First-principles data

Calculations on FeCoPdNi (Pmmm) (-1.5% biaxial strain in the (100) plane) with PBE yield a theoretical band gap of 0.00 eV.
With HSE06@PBE, we obtain for GeSiS₂Se₂ (No. 5) (-0.5% uniaxial strain along [001]) a theoretical band gap of 2.48 eV.
With PBE, we obtain for MgCoGe₂N₄ (No. 8) a theoretical band gap of 0.00 eV.
When CdSnAs2 (I-42d) is measured, the band gap is 0.26 eV. Calculations on CdSnAs2 (P-4m2) with B3PW91 yield a theoretical band gap of 0.00 eV.
Calculations on TaVO5 (Pm) (at 6 GPa) with GW (G₀W₀@PBE) yield a theoretical band gap of 2.10 eV.
With GFN1-xTB (tight binding), we obtain for TiSi₄C₅ (No. 160) (+2% biaxial strain in the (0001) plane, other dimensions held) a theoretical band gap of 0.55 eV.
Calculations on LuGaAl₂S₆ (No. 146) with r2SCAN+rVV10 yield a theoretical band gap of 2.23 eV.
With PBEsol, we obtain for Mn₂PCl (No. 156) (no spin) a theoretical band gap of 0.00 eV.
In the lab, BAs (zincblende, F-43m) shows a band gap of 1.82 eV. With GW (G₀W₀@PBEsol), we obtain for wurtzite BAs (No. 186) a theoretical band gap of 1.70 eV.
With HSE06@PBE, we obtain for ordered WS₁.₂₅Se₀.₇₅ (No. 156) a theoretical band gap of 1.19 eV.
Experimentally, MgSiN2 (Pna21) has a band gap of 5.6 eV (X-ray emission and absorption). Calculations on chalcopyrite MgSiN₂ with HSE06@PBE yield a theoretical band gap of 4.76 eV.
With PBEsol, we obtain for Pb₃C₂Ge (No. 156) (+4.5% uniaxial strain along [0001], other dimensions held) a theoretical band gap of 0.00 eV.